DFT results

When Co$_{3}$AlRu$_{3}$ [R3m, No. 160] (uniaxial strain ε = -3.6% along [0001]) is calculated with SevenNet-0 (machine-learned potential) (remark: not the ground state), the average volume per atom is 12.4 Å³ per atom.

We ran DFT (r2SCAN) on ordered Mg$_{0.5}$Zn$_{0.5}$S [Pm, No. 6] and found that its average volume per atom is 21.0 Å³ per atom.

We ran PET-OMat-S (machine-learned potential) on Co3Zn2Al [I4/mmm] and found that its average volume per atom is 11.8 Å³ per atom.

When VZr$_{4}$O$_{3}$N$_{2}$ [R$\bar{3}$m, No. 166] is calculated with DFT (PBEsol), the average volume per atom is 11.3 Å³ per atom.

We ran DFT (r2SCAN) on HfB$_{12}$ [Fm$\bar{3}$m, No. 225] and found that its average volume per atom is 7.7 Å³ per atom.

We ran DFT-LDA on SbS$_{2}$H [R3m, No. 160] and found that its average volume per atom is 15.4 Å³ per atom.

When GaInPSb [R3m, No. 160] is calculated with DFT (PBEsol), the average volume per atom is 27.0 Å³ per atom.

We ran N12 on MnBi2O6 [P-31m] (remark: not the ground state) and found that its average volume per atom is 12.3 Å³ per atom.

We ran DFT (r2SCAN) on Zn$_{5}$NiTi$_{2}$ [I4/mmm, No. 139] ((110) in-plane biaxial strain of +0.5%) and found that its average volume per atom is 13.9 Å³ per atom.

When ordered Al$_{0.5}$Ga$_{0.5}$B$_{2}$ [Fmm2, No. 42] is calculated with SevenNet-l3i5 (machine-learned potential), the average volume per atom is 9.6 Å³ per atom.

When palmierite-type V$_{2}$Sr$_{3}$O$_{8}$ ((10$\bar{1}$0) in-plane biaxial strain of +1%) is calculated with DFT (PBEsol), the average volume per atom is 14.0 Å³ per atom. In the lab, unstrained V2Sr3O8 (R-3m) shows a volume of 14.10 Å³/atom (diffraction).

We ran DFT (PBEsol) on V3Cr3Ge2 [Pmm2] and found that its average volume per atom is 12.2 Å³ per atom.

We ran rVV10 on CH3N3O2Se [P-1] (at 8 GPa) and found that its average volume per atom is 9.4 Å³ per atom.

When LuSbO$_{4}$ [I4$_{1}$/a, No. 88] is calculated with MACE-MPA-0 (machine-learned potential), the average volume per atom is 12.3 Å³ per atom.

We ran MACE-MPA-0 (machine-learned potential) on Co$_{3}$Ru$_{2}$Si$_{10}$ [R$\bar{3}$m, No. 166] (at 10 GPa) and found that its average volume per atom is 13.1 Å³ per atom.

When RaSr2Hg6As6 [P-31m] is calculated with PET-MAD-S 1.6 (machine-learned potential), the average volume per atom is 27.7 Å³ per atom.

We ran r2SCAN+D3(BJ) on Pt$_{2}$HfS$_{2}$Se$_{4}$ [P3m1, No. 156] ((0001) in-plane biaxial strain of -2.4%) and found that its average volume per atom is 21.4 Å³ per atom.

We ran SevenNet-0 (machine-learned potential) on Zn$_{2}$GePbP$_{4}$ [I$\bar{4}$, No. 82] and found that its average volume per atom is 22.9 Å³ per atom.

When CdO [Fm$\bar{3}$m, No. 225] ((110) in-plane biaxial strain of +2%) is calculated with PET-MAD-S 1.6 (machine-learned potential), the average volume per atom is 13.3 Å³ per atom. When unstrained CdO (Fm-3m) is measured, the volume is 12.94 Å³/atom (diffraction).

We ran DFT (PBEsol) on Ti$_{2}$Zr$_{2}$C$_{3}$ [C2/m, No. 12] and found that its average volume per atom is 13.1 Å³ per atom.

When GeSb$_{4}$Se$_{7}$ [P$\bar{3}$m1, No. 164] (at 8 GPa) is calculated with vdW-DF-cx, the average volume per atom is 23.5 Å³ per atom.

When LaZn4Ga2 [Cmmm] (at 20 GPa) is calculated with hybrid DFT (HSE06), the average volume per atom is 15.4 Å³ per atom.

We ran DFT (r2SCAN) on MgCaRb$_{2}$Sb$_{2}$ [Ima2, No. 46] and found that its average volume per atom is 37.7 Å³ per atom.

We ran HISS on PbMo$_{3}$Nb$_{3}$Ge [R3, No. 146] and found that its average volume per atom is 16.6 Å³ per atom.